First-principles data

| Crystal | Space group | Functional | Result | lab value |
|---|---|---|---|---|
| monoclinic ordered CdSe$_{0.6}$Te$_{0.4}$ | #12 | HSE06 | computed bandgap energy 0.0 eV | CdSe0.6Te0.4 (hexagonal, P63mc): band gap 1.55 eV (film, optical absorption) |
| tetragonal Co$_{8}$Al$_{3}$C | #89 | PBEsol+SOC | mean density of states in a window of roughly ±0.4 eV centred on E$_{F}$ 1.180 states/eV per atom; highest spin magnetic moment among all atomic sites 1.081 μ_B; magnitude of the largest atomic orbital magnetic moment 0.051 μ_B | - |